DFT results

[AM05] intermetallic Rh₃PtGa₂ (#10), (001) plane strained biaxially by +3%: theoretical band-gap energy = 0.00 eV
[mBEEF] lithium copper vanadium selenide (LiCu₂VSe₄) (#111): theoretical band-gap energy = 0.93 eV
[DFT (LDA)] Cd₅S₄Se (#160), at p = 8 GPa: theoretical band-gap energy = 0.75 eV
[DFT-PBEsol] MgGeN2 (R-3m), -3% biaxial strain in the (10-10) plane, other dimensions held: theoretical band-gap energy = 2.60 eV; vs experimental value: MgGeN2 (Pna21): band gap 4.28 eV (film, optical transmittance)
[DFT-HSE06] vanadium ruthenium cobalt silicide (VRuCoSi₃) (#160), (0001) plane strained biaxially by +2%: theoretical band-gap energy = 0.00 eV
[DFT-HSE06] FeAsTe (P21/c), -1% uniaxial strain along [010]: theoretical band-gap energy = 1.67 eV
[DFT-r2SCAN] Au2Al (Cmmm): theoretical band-gap energy = 0.00 eV; vs experimental value: Au2Al (phase not stated): band gap 0 eV (metallic, no gap)
[DFT-HSE06] magnesium cadmium zinc selenide (Mg₃Cd₂ZnSe₆) (#156): theoretical band-gap energy = 2.12 eV
[DSH] Hf₃S₄Se₂ (#157): theoretical band-gap energy = 1.83 eV
[HLE16] Mg₆SeS₅ (#189): theoretical band-gap energy = 3.97 eV
[DFT-HSE06] sodium thorium arsenide (Na₂ThAs₂) (#164), (112̄0) plane strained biaxially by -1.2%: theoretical band-gap energy = 1.75 eV
[TM] niobium cobalt iridium silicide (NbCoIrSi₂) (#119): theoretical band-gap energy = 0.00 eV
[DFT-HSE06] ScGaCu2O4 (P-6m2), 2 + 2 superlattice: theoretical band-gap energy = 2.37 eV
[DFT-r2SCAN] intermetallic NbMoCu (#129): theoretical band-gap energy = 0.00 eV
[LDA (VWN)] Sc₂CH₂ (#164), (0001) plane strained biaxially by -0.5%: theoretical band-gap energy = 0.00 eV
[r2SCAN0] scandium gallium nitride (Sc₃Ga₂N₅) (#166), with the lattice vectors of Sc₃In₂N₅: theoretical band-gap energy = 3.07 eV